With DFT-r2SCAN, we obtain for the manganese iridium oxide Mn2IrO4 in Cmmm a density of 7.697 g/cm³, a mean distance to the nearest neighbour of 2.064 Å, a lattice constant a of 6.098 Å, a lattice constant b of 8.276 Å, a lattice constant c of 3.130 Å and a mean distance from Mn to its 6 nearest neighbours of 2.149 Å.
With DFT-PBEsol, we obtain for KZnP in P63/mmc a volume of 24 Å³/atom. As measured, it has a volume of 24.48 Å³/atom (diffraction).
Calculations on a neutral Rh antisite on the Zr site (RhZr) in Zr-Ta-Rh compound Zr2TaRh in P4/mmm (32-atom cell, chemical potentials of the pure elements) with MACE-MPA-0 (machine-learned potential) yield a defect formation energy of -0.3 eV.
With DFT-r2SCAN, we obtain for the (110) surface plane of Zr-Pd-Zn compound Zr3PdZn2 in P4/mmm (film 9.4 angstroms in thickness) a work function of 4.1 eV.
With MS-PBEl, we obtain for the (111) surface of Pt3In8Ga in Pm-3m (11.1 Å film) (remark: doubtful) a density of states within about 0.2 eV of the Fermi level of 0.428 states/eV per atom.
Calculations on ordered ScAs0.5Sb0.5 (110) in P4/mmm (film 11.2 angstroms in thickness) with DFT-PBEsol yield a surface energy of 0.6 J/m2.
With mBEEF, we obtain for the (11-20) surface plane of Sr-Ir-Cu-Zn compound SrIrCuZn in R3m (film 6.4 angstroms in thickness) (remark: doubtful: it includes the strain energy of another functional's geometry) a surface energy of 1.1 J/m2.
Calculations on ordered Hf4.75Ti0.25N2 in P1 with r²SCAN-L yield a density of states within about 0.4 eV of the Fermi level of 0.559 states/eV per atom.
Calculations on the (10-10) surface plane of Sc-Zn-Al compound Sc2Zn3Al in P6_3/mmc (film 9.1 angstroms in thickness) with DFT-r2SCAN yield a surface energy of 1.4 J/m2.
With DFT-r2SCAN, we obtain for the (10-10) surface plane of Y-Fe-Co compound Y2FeCo3 in P6_3/mmc (film 13.2 angstroms in thickness) a work function of 2.8 eV.
With DFT-HSE06, we obtain for wurtzite magnesium monosulfide (11-20) (film 18.1 angstroms in thickness) an electron affinity of 2.7 eV.
Calculations on a (110) film of Zr8Sn (about 14 Å thick ({100} on the underlying cubic axes), with Sc for the outermost Zr) with HSEsol yield a calculated band gap of 0.0 eV.